Formula & Symmetry & Case & Method & Remark & Volume [Å³/atom] & experiment \\
\hline
Nb-Ni compound Nb₂Ni & Fmmm, #69 & - & mBEEF & - & 15.1 & - \\
manganese monoxide (MnO) & Cmc2₁, #36 & (001) biaxial strain, ε = -1% & DFT (PBEsol) & doubtful: it relaxed to a cell whose proportions differ from the given one's by over 8% & 11.9 & unstrained MnO (Fm-3m): volume 11.02 Å³/atom (diffraction) \\
C1 Si6 Sn3 & Imm2, #44 & under 1 GPa & HSE06 hybrid DFT & - & 21.4 & - \\
bismuth niobate (BiNbO₄) & C2/c, #15 & - & LC-ωPBE & - & 12.9 & BiNbO4 (P-1): volume 13.55 Å³/atom (diffraction) \\
Ga2SbSe & R-3m & - & mBEEF & - & 21.9 & - \\
Ba-Ni compound BaNi₃ & R3̄m, #166 & - & DFT (PBEsol) & - & 18.7 & - \\
Zr4AuAg & P4/mmm & - & r2SCAN meta-GGA & - & 21.2 & - \\
CdHg₂ZnS₄ (cadmium mercury zinc sulfide) & Cm, #8 & - & HSE06 hybrid DFT & - & 24.2 & - \\
ZnGeO3 & R-3c & - & DFT-LDA & - & 10.5 & - \\
delafossite ScCuO₂ & R3̄m, #166 & - & r2SCAN0 & - & 12.6 & volume 12.75 Å³/atom (diffraction) \\
Ag2 B1 Ga1 S3 Se1 & P1, #1 & - & DFT-LDA & - & 18.5 & - \\
Cd1 N2 Si1 & I4̄2d, #122 & under 2 GPa & HSE06 hybrid DFT & - & 11.6 & - \\
As6 B2 Ga1 In3 & P3m1, #156 & - & r2SCAN+D4 & - & 22.2 & - \\
Cd2 Mg2 S3 Se3 Zn2 & P1, #1 & - & DFT (PBEsol) & - & 23.7 & - \\
cesium tin triiodide (CsSnI₃) & I4/mcm, #140 & - & HSE06 hybrid DFT & - & 47.9 & CsSnI3 (Pnma): volume 43.59 Å³/atom (300 K, diffraction) \\
Nb-Pd compound Nb₃Pd & Pm3̄n, #223 & - & DFT-LDA & - & 16.4 & - \\